{"compound": "cubic CuSnBi", "space_group": "F-43m", "method": "HSE", "calculated bandgap [eV]": 0.00}
{"compound": "2H-tin disulfide", "space_group": "P-3m1", "system": "[11-20] axis strained uniaxially by +0.8%", "method": "HSE06+D3(BJ)", "calculated direct gap Eg,dir [eV]": 2.849, "strain energy [meV/atom]": 0.558, "σ (uniaxial, tension positive) [GPa]": 1.034, "measured": "unstrained SnS2 (P-3m1): smallest direct gap = 2.88 eV (optical measurement)"}
{"compound": "Sc6WO12", "space_group": "R-3", "method": "HSE06+BSE", "binding energy of the lowest zero-momentum exciton [eV]": 1.055, "lowest optically allowed excitonic transition energy [eV]": 4.209, "BSE refractive index at 589 nm": 2.312}
{"compound": "In5Al3As8", "space_group": "R3m", "method": "AM05", "remark": "doubtful: it includes the strain energy of another functional's geometry", "E_form [eV per atom]": -0.27}
{"compound": "orthorhombic YNiGe2", "space_group": "Amm2", "method": "LAK", "mean density of states in a window of roughly ±0.2 eV centred on EF [states/eV per atom]": 0.464, "avg. Fermi velocity vF [10⁵ m/s]": 3.780}
{"compound": "Sc2InAlN4", "space_group": "Pm", "system": "+2% uniaxial strain along [010]", "method": "GGA-PBEsol", "strain energy [meV/atom]": 2.071, "σ (uniaxial, tension positive) [GPa]": 2.345}
{"compound": "tetragonal ZrRuIrIn", "space_group": "I-4m2", "method": "MACE-MPA-0 (machine-learned potential)", "volume [Å3/atom]": 17.2}
{"compound": "monoclinic In3TeS2", "space_group": "C2/m", "method": "HSE06+D3(BJ)", "calculated bandgap [eV]": 1.45}
{"compound": "orthorhombic TiNb2CN2", "space_group": "Amm2", "method": "GGA-PBEsol", "bulk modulus K [GPa]": 293}
{"compound": "Ca2RuZn3", "space_group": "R-3m", "method": "r2SCAN+D3(BJ)", "volume [Å3/atom]": 18.2}
{"compound": "monoclinic ordered Sc0.4In0.2Al0.4N", "space_group": "C2/m", "method": "HSE", "volume [Å3/atom]": 10.4}
{"compound": "trigonal RbLiZnF6", "space_group": "P312", "method": "HSE", "lowest optical-branch frequency at the BZ center (negative for an imaginary mode) [cm⁻¹]": -441.8}